Simulation summary

DFT-r2SCAN gives Nb$_{4}$SiTe$_{4}$ in Pbam a bulk modulus B$_{0}$ of 20 GPa.
DFT-r2SCAN gives Dy2PdZn16 in R3m a bulk modulus B$_{0}$ of 100 GPa.
DFT-r2SCAN predicts that LaRh6GaGe3 in P-6m2 has a bulk modulus B$_{0}$ of 186 GPa.
DFT-r2SCAN predicts that Nd$_{4}$Cu$_{2}$O$_{7}$ in C2/m has a bulk modulus B$_{0}$ of 126 GPa.
DFT-r2SCAN gives SrZrGe2O7 in P21/c a bulk modulus B$_{0}$ of 88 GPa.
DFT-r2SCAN gives HfTeO5 in P21/c a bulk modulus B$_{0}$ of 131 GPa.
r²SCAN+rVV10 predicts that Ag$_{8}$Hg$_{7}$MoSb$_{8}$Se$_{16}$ in P1 has a bulk modulus B$_{0}$ of 23 GPa.
r²SCAN+U gives Mg2Ni2Ta2O9 in P-3c1 a bulk modulus B$_{0}$ of 179 GPa.
DFT-r2SCAN predicts that AuSc$_{7}$In$_{8}$F$_{48}$ in R-3 has a bulk modulus B$_{0}$ of 15 GPa.
DFT-r2SCAN gives Ca$_{2}$TiO$_{4}$ in Pbam a bulk modulus B$_{0}$ of 143 GPa.
r²SCAN+rVV10 predicts that Zr5SiSb2 in I4/mcm has a bulk modulus B$_{0}$ of 126 GPa.
r²SCAN+U gives MgFe2O4 in P4122 a bulk modulus B$_{0}$ of 184 GPa. In the lab, MgFe2O4 (inverse spinel, Fd-3m) shows a bulk modulus of 182 GPa (powder).
DFT-r2SCAN predicts that cubic ErSm₃O₆ in Ia3̄, No. 206 has a bulk modulus B$_{0}$ of 145 GPa.
DFT-r2SCAN predicts that Sc$_{7}$NbB$_{24}$O$_{48}$ in P1 has a bulk modulus B$_{0}$ of 44 GPa.
r²SCAN+rVV10 predicts that Sc3S in Cmcm has a bulk modulus B$_{0}$ of 77 GPa.
r²SCAN+rVV10 predicts that La$_{2}$WO$_{4}$(TeO$_{3}$)$_{2}$ in C2/c has a bulk modulus B$_{0}$ of 91 GPa.